## hexagonal Ti2Cr3Si (space group P63/mmc)
r2SCAN results
modulus of rigidity: 74 GPa
Young's modulus: 197 GPa

## monoclinic Ag2VO2(PO4) (SVPO) (space group C2/m), neutral missing Ag atom, Ag-rich
r2SCAN results
defect formation energy: 1.10 eV

## V4Al5 (space group C2/m), (20-3) surface
r2SCAN results
γ_surf: 1.87 J m⁻²

## tetragonal Sr3Ga2O6 (space group I4/mmm), interstitial Co
the study of a defect (r2SCAN, against HSE06's band edges, with one trapped carrier's self-interaction removed) results
ΔH_f of the defect at E_F = E_VBM + E_g/2 in its most favorable growth limit: 2.21 eV
formation energy of the interstitial with the Fermi level at midgap, referenced to the pure element: 2.21 eV

## chalcopyrite LiGaTe2 (space group I-42d), (110) surface
r2SCAN+rVV10 results
γ_surf: 0.44 J m⁻²

## tetragonal CoTh5Se4 (space group I4/m)
r2SCAN results
crystallographic density D_x: 9.72 g cm⁻³
energy above the lowest-energy combination of other phases: 8 meV/atom
cohesion energy: 5.91 eV atom⁻¹
density of states at the Fermi level: 0.57 per eV per atom

## tetragonal MnGa2 (space group P4/mmm)
r2SCAN+rVV10 results
ΔH_f: -0.17 eV atom⁻¹

## tetragonal CaGe3 (space group I4/mmm)
r2SCAN results
average volume per atom: 20.8 Å³ per atom

## (100) cubic Ti6PtBi surface (space group Pm-3)
r2SCAN results
non-dissociative H2O adsorption energy with the r2SCAN functional: -1.06 eV

## tetragonal Ti2CrPd (space group P4/mmm)
r2SCAN results
crystallographic density D_x: 7.18 g cm⁻³
energy above the lowest-energy combination of other phases: 31 meV/atom
cohesion energy: 4.55 eV atom⁻¹
density of states at the Fermi level: 0.63 per eV per atom

## monoclinic TaSi31 (space group Cm)
r2SCAN results
remark: the magnetic order is undecided
net spin moment: 0.03 Bohr magnetons per atom

## tetragonal Bi3O2S3 (space group I4/mmm)
HSE06 results
theoretical minimum direct band gap: 0.87 eV
theoretical energy gap including spin-orbit interaction: 0.40 eV

## orthorhombic Ba2Sn (space group Pnma)
HSE06 results
theoretical minimum direct band gap: 0.37 eV

## Ca48GaGe7O64 (space group Fm-3m)
r2SCAN results
net spin moment: 0.00 Bohr magnetons per atom

## orthorhombic BaV2O6 (barium metavanadate) (space group C222)
HSE06 results
net spin moment: 0.00 Bohr magnetons per atom

## hexagonal WRu3 (space group P63/mmc), neutral missing W atom, W-rich
r2SCAN results
defect formation energy: 3.17 eV

## orthorhombic beryllium silicon nitride
derived from HSE06, and from the study of self-trapping (r2SCAN, with the carrier's self-interaction removed), with any spin-orbit correction results
theoretical band gap (including any spin-orbit correction) minus the self-trapped electron level depth: 4.27 eV

## trigonal Ta3MnFe8 (space group P3m1)
r2SCAN results
crystallographic density D_x: 10.92 g cm⁻³
energy above the lowest-energy combination of other phases: 14 meV/atom
cohesion energy: 5.46 eV atom⁻¹
density of states at the Fermi level: 0.59 per eV per atom

## AgCdInS3 (space group P21)
r2SCAN results
ΔH_f: -0.65 eV atom⁻¹

## AlTaO4 (space group C2/m), (001) surface
r2SCAN results
*CO adsorption energy ΔE from r2SCAN: -0.31 eV

## tetragonal Ni2Ir (space group I4/mmm)
r2SCAN results
crystallographic density D_x: 14.24 g cm⁻³
energy above the lowest-energy combination of other phases: 73 meV/atom
cohesion energy: 5.42 eV atom⁻¹
density of states at the Fermi level: 1.01 per eV per atom

## monoclinic MnNiSi2 (space group P21)
r2SCAN+rVV10 results
largest atomic magnetic moment: 1.66 μB
saturation magnetic polarisation J_s: 0.00 T
magnitude of the spin polarisation of the Fermi-level density of states: 0.00 %
FM stabilisation energy against the most favourable competing order: -25 meV per magnetic atom

## Y6MgFe2 (space group Immm)
r2SCAN results
largest atomic magnetic moment: 2.55 μB
saturation magnetic polarisation J_s: 0.10 T
magnitude of the spin polarisation of the Fermi-level density of states: 20 %
FM stabilisation energy against the most favourable competing order: 8 meV per magnetic atom

## K2Zn3O4 (space group C2/c)
HSE06 results
net spin moment: 0.00 Bohr magnetons per atom

## ScHf2Sb (space group Cmcm), (100) surface
r2SCAN results
remark: on (100), next to Hf
r²SCAN co-adsorption energy of adjacent H2O fragments: -3.83 eV

## orthorhombic Co2Ir (space group Cmcm)
r2SCAN+rVV10 results
net spin moment: 1.51 Bohr magnetons per atom

## tetragonal Ac5SiSe4 (space group I4/m)
r2SCAN+rVV10 results
net spin moment: 0.00 Bohr magnetons per atom

## tetragonal Na2CdSiO4 (space group I-42m), neutral missing O atom
r2SCAN results
net magnetic moment of the vacancy supercell relative to the pristine supercell: 0.00 μB

## CsCl-type TiTc
r2SCAN results
average volume per atom: 14.8 Å³ per atom
experimental value: volume 15.04 Å³/atom (diffraction)

## FeCo4Ni7 (space group P-1), (122) surface
r2SCAN results
work function: 4.98 eV

## monoclinic Bi7RhBr8 (space group P21/c), interstitial Li
the study of a defect (r2SCAN+rVV10, against HSE06's band edges) results
ΔH_f of the defect at E_F = E_VBM + E_g/2 in its most favorable growth limit: 0.33 eV
formation energy of the interstitial with the Fermi level at midgap, referenced to the pure element: -2.05 eV

## orthorhombic PrSnGe (space group Cmcm)
r2SCAN+rVV10 results
average volume per atom: 26.0 Å³ per atom